{"formula": "Ge2SbTe4", "sg": "P-1", "case": "chlorine dopant on a tellurium site (5-fold site), 1 out of 20", "xc": "HSE06", "DOS within ~0.4 eV of E_F [states/eV per atom]": 0.306}
{"formula": "Sr2Cu3S4O", "sg": "Imm2", "xc": "MACE-MPA-0 (machine-learned potential)", "average volume per atom [Å³ per atom]": 19.2}
{"formula": "SnSi5", "sg": "Cmc21", "xc": "r2SCAN", "DOS within ~0.4 eV of E_F [states/eV per atom]": 0.047}
{"formula": "NaIn2I3", "sg": "Immm", "case": "(001) surface, 7.2 Å film", "xc": "HSE06", "calculated smallest direct gap [eV]": 2.277}
{"formula": "SnRu5Sc6", "sg": "C2/m", "case": "lutetium dopant on a scandium site (9-fold site), 1 out of 12", "xc": "r2SCAN", "DOS within ~0.4 eV of E_F [states/eV per atom]": 0.403}
{"formula": "IrZnF6", "sg": "R-3", "case": "antimony dopant on an iridium site, 1 out of 4", "xc": "r2SCAN", "total magnetization of the cell [μB]": 2, "maximum atom-resolved spin moment [μB]": 0.400}
{"formula": "SnMgGe2O6", "sg": "R3", "xc": "PBEsol", "calculated smallest direct gap [eV]": 2.731}
{"formula": "(11-20) Zn2Au2YMg surface", "sg": "P-3m1", "case": "film thickness 8.9 Å", "xc": "r2SCAN+D3(BJ)", "DOS within ~0.2 eV of E_F [states/eV per atom]": 0.459}
{"formula": "TaYN2O", "sg": "Pmc21", "measured": "TaYN2O (alloy, Pnma): band gap = 2.1 eV (diffuse reflectance)", "xc": "r2SCAN", "calculated largest gap near E_F [eV]": 1.827, "calculated energy of the lowest unoccupied state relative to the highest occupied state [eV]": 1.827}
{"formula": "(001) Pt3Nb2 surface", "sg": "Immm", "case": "film thickness 21.2 Å", "xc": "r2SCAN+SOC", "electron work function [eV]": 5.23}
{"formula": "ordered W0.25Mo0.75S0.5Te1.5", "sg": "Pm", "xc": "LDA", "DOS within ~0.4 eV of E_F [states/eV per atom]": 0.366}
{"formula": "GaBiO3", "sg": "Pmc21", "case": "germanium dopant on a bismuth site, 1 out of 6", "xc": "r2SCAN", "unit-cell parameter a [Å]": 3.418, "length of lattice vector b [Å]": 5.936, "c-axis lattice parameter [Å]": 6.782, "volume change per atom [%]": 6.980}
{"formula": "In4P2AsSb", "sg": "Cm", "case": "neutral In vacancy (site 2 of 8), 32-atom cell", "xc": "r2SCAN", "average displacement of first-nearest-neighbor atoms away from the defect site [Å]": -0.349, "maximum displacement of a host atom from its unrelaxed position [Å]": 0.849}
{"formula": "Mn5BGe3", "sg": "P63/mcm", "case": "neutral hydrogen interstitial, 36-atom host supercell", "xc": "r2SCAN", "maximum displacement of a host atom from its unrelaxed position [Å]": 0.158}
{"formula": "AuCdZr2", "sg": "P21/m", "xc": "r2SCAN", "ρ [g cm⁻³]": 9.757, "average nearest-neighbor distance ⟨d_NN⟩ [Å]": 2.922, "unit-cell parameter a [Å]": 6.509, "length of lattice vector b [Å]": 3.456, "c-axis lattice parameter [Å]": 14.89, "cell angle beta (conventional cell) [°]": 90.05}
{"formula": "Sb2SnTe5", "sg": "P1", "xc": "rev-vdW-DF2", "average volume per atom [Å³ per atom]": 37.3}
{"formula": "ordered PtPd3As0.5P0.5", "sg": "Cm", "xc": "LAK", "remark": "doubtful: it includes the strain energy of another functional's geometry", "PtPd3P–PtPd3As mixing energy (C2/m endmembers as reference) [meV/atom]": 3.948}
{"formula": "Ta2VMo3", "sg": "R-3m", "xc": "r2SCAN+SOC", "average volume per atom [Å³ per atom]": 16.4}
{"formula": "BaGeAs2", "sg": "I-42d", "case": "(110) surface, 10.5 Å film", "xc": "LDA", "remark": "doubtful: it includes the strain energy of another functional's geometry", "γ_surf [J/m²]": 0.54}
{"formula": "Na4CuAgCl6", "sg": "Cmmm", "xc": "MACE-MPA-0 (machine-learned potential)", "average volume per atom [Å³ per atom]": 22.1}
{"formula": "Ga4CuIr3Sr2", "sg": "P-4m2", "case": "calcium dopant on a strontium site, 25% Ca doping", "xc": "HSE06", "DOS within ~0.4 eV of E_F [states/eV per atom]": 0.369}
{"formula": "ordered ZnSi0.5Ge0.5P1.5Sb0.5", "sg": "P1", "xc": "HSE06", "ρ [g cm⁻³]": 4.312, "average nearest-neighbor distance ⟨d_NN⟩ [Å]": 2.338, "unit-cell parameter a [Å]": 5.583, "length of lattice vector b [Å]": 5.632, "c-axis lattice parameter [Å]": 6.711, "Si–neighbour distance averaged over the 4 closest atoms [Å]": 2.339}
{"formula": "Rb2K2HgP2", "sg": "R-3m", "case": "In substituting for Hg, 1 in 4", "xc": "r2SCAN+rVV10", "remark": "doubtful", "total magnetization of the cell [μB]": 0.500, "maximum atom-resolved spin moment [μB]": 0.030}
{"formula": "CaRuO3", "sg": "R-3c", "xc": "PBEsol", "remark": "doubtful", "maximum atom-resolved spin moment [μB]": 0.000}